Computed values

[GLLB-SC] ZnCd5S3Te3 (space group Cm, No. 8), substitutional Hg on the Cd site (site 2 of 5), 1 out of 15: calculated max. energy gap near EF = 1.229 eV, calculated E_LUMO − E_HOMO = 1.229 eV
[r²SCAN+SOC] Ga5IrZr3 (space group P-62m, No. 189): DOS within ~0.2 eV of EF = 0.366 states/eV per atom
[GGA-PBEsol] InHg2RbTe4 (space group I222, No. 23), neutral Hg on the In site, supercell of 32 atoms (remark: doubtful): net spin magnetic moment per cell = 0.921 μ_B
[r²SCAN+D3(BJ)] Nb2PtS6 (space group C2/m, No. 12), atomically thin sheet, N = 2 layers: energy of cleavage = 0.47 J/m2
[GGA-PBEsol] ErNaO2 (space group R-3m, No. 166): unit cell dimension a = 3.368 Å, cell length c = 16.43 Å, density = 6.860 g/cm^3, average nearest-neighbor distance = 2.323 Å, mean bond length at the Er site for 6-fold coordination = 2.262 Å; vs experiment: a = 3.384, c = 16.595 Å (diffraction)
[HSE] PtIr2Fe, slab model of the (100) surface, around 8 Å in thickness (remark: doubtful): WF = 5.08 eV
[GGA-PBEsol] AlB2 (space group P6/mmm, No. 191), (11-20) surface plane, 9.0 Å slab: calculated Eg = 0.00 eV
[r²SCAN] Bi4Sr10O3 (space group I4/mmm, No. 139): DOS within ~0.4 eV of EF = 0.424 states/eV per atom